PET-MAD-S 1.6 (machine-learned potential) run on ZnSnSb2 in I-42d finished: atomic volume = 31.4 Å^3/atom
DFT-PBEsol run on Ti2MoSi2 in P4/mbm finished: atomic volume = 14.5 Å^3/atom
SevenNet-0 (machine-learned potential) run on Ga3Co2 in P-3m1 finished: atomic volume = 13.7 Å^3/atom
PET-OMat-S (machine-learned potential) run on Cu2NiSn in R3m, at 10 GPa finished: atomic volume = 13.0 Å^3/atom [experiment: Cu2NiSn (Fm-3m) at ambient pressure: volume = 13.26 Å³/atom (diffraction)]
EAM (force field) run on W5Ta2 in C2/m, +3% (001) biaxial strain finished: atomic volume = 17.0 Å^3/atom
r²SCAN+rVV10 run on Y3PdNiCuSi3 in P-6 finished: atomic volume = 17.5 Å^3/atom
rev-vdW-DF2 run on mercurous sulfate (Hg2SO4) in P2/c, +2.4% (001) biaxial strain finished: atomic volume = 17.4 Å^3/atom [experiment: unstrained Hg2SO4 (P2/c): volume = 16.59 Å³/atom (295 K, diffraction)]
DFT-r2SCAN run on ZnV4C2As in P-6m2, -1.5% uniaxial strain parallel to [11-20] finished: atomic volume = 11.7 Å^3/atom
vdW-DF2 run on C in C2/m, -1% uniaxial strain along [100] finished: atomic volume = 6.3 Å^3/atom [experiment: unstrained C (Fd-3m): volume = 5.67 Å³/atom (diffraction)]
PET-OMat-S (machine-learned potential) run on NbWMoCo5 in Amm2 finished: atomic volume = 12.6 Å^3/atom
DFT-r2SCAN run on Sn4Zn4Ca2SrBa in C2/m finished: atomic volume = 27.3 Å^3/atom
DFT-HSE06 run on SnCo2Ni5 in I4/mmm, external pressure of 5 GPa (remark: doubtful) finished: atomic volume = 11.7 Å^3/atom
DFT-PBEsol run on Ta3FeNi in Cmme finished: atomic volume = 14.9 Å^3/atom
AM05 run on pyrite-type PbO2 in Pa-3, +1% biaxial strain in the (001) plane finished: atomic volume = 13.1 Å^3/atom [experiment: unstrained PbO2 (P42/mnm): volume = 13.88 Å³/atom (diffraction)]
MACE-MPA-0+D3(BJ) (machine-learned potential) run on neptunyl fluoride (NpO2F2) in R-3m finished: atomic volume = 15.5 Å^3/atom
MACE-MPA-0 (machine-learned potential) run on CdSc2 in I4/mmm finished: atomic volume = 23.4 Å^3/atom
DFT-r2SCAN run on Zn8Pt in I4/mmm, +1% (001) biaxial strain finished: atomic volume = 14.1 Å^3/atom
DFT-HSE06 run on scandium disilicide (ScSi2) in Cmcm finished: atomic volume = 16.6 Å^3/atom [experiment: ScSi2 (P6/mmm): volume = 14.97 Å³/atom (diffraction)]
DFT-PBEsol run on Ni2Pd2CoMn in P2/m finished: atomic volume = 12.3 Å^3/atom
DFT-r2SCAN run on Al2Mo2Ti in P4/mbm, -1.2% (110) biaxial strain finished: atomic volume = 15.2 Å^3/atom
rVV10 run on C5H8Cl8Ta2O5 in P2_1/c finished: atomic volume = 15.7 Å^3/atom
DFT-r2SCAN run on CaIn2GeO6 in R3, R3 order with 80% unlike pairs finished: atomic volume = 12.0 Å^3/atom
r²SCAN+rVV10 run on Nb2Ta4C3 in P3m1 finished: atomic volume = 13.8 Å^3/atom
rigid-ion Morse (force field) run on ordered Sn0.25Si0.75O2 in Immm, -0.75% uniaxial strain parallel to [100] finished: atomic volume = 9.2 Å^3/atom